r2SCAN+rVV10 run on monoclinic PSe2 (space group P2_1, #4) finished: mass density = 4.15 g cm⁻³, E_hull (compound itself excluded from the hull) = 33 meV per atom, E_coh per atom = 3.01 eV atom⁻¹
AMSET without the carriers' screening of phonons (r2SCAN's bands fitted to HSE06's, with spin-orbit coupling) run on hexagonal gallium telluride finished: POP share of the total electron scattering rate at 300 K (pure crystal) = 93 %, n-type power factor anisotropy at 300 K (AMSET, best-axis peak over worst-axis value at the same doping) = 1.1, AMSET power factor at 300 K and optimal electron doping along the most favourable axis = 19.0 μW/(cm K²), electrical conductivity σ calculated with AMSET for 10¹⁹ cm⁻³ electron doping at 300 K = 275 S/cm, electron drift mobility μ computed using AMSET at a carrier density of 10¹⁹ cm⁻³ and 300 K = 172 cm2/V·s
r2SCAN+rVV10 run on monoclinic phosphorus trioxide (P4O6) (space group P2_1/m, #11) finished: average volume per atom = 14.8 Å³ per atom [lab value: volume 16.60 Å³/atom (diffraction)]
r2SCAN meta-GGA run on tetragonal Cs2CdSnTe4 (space group I-4, #82) finished: average volume per atom = 44.4 Å³ per atom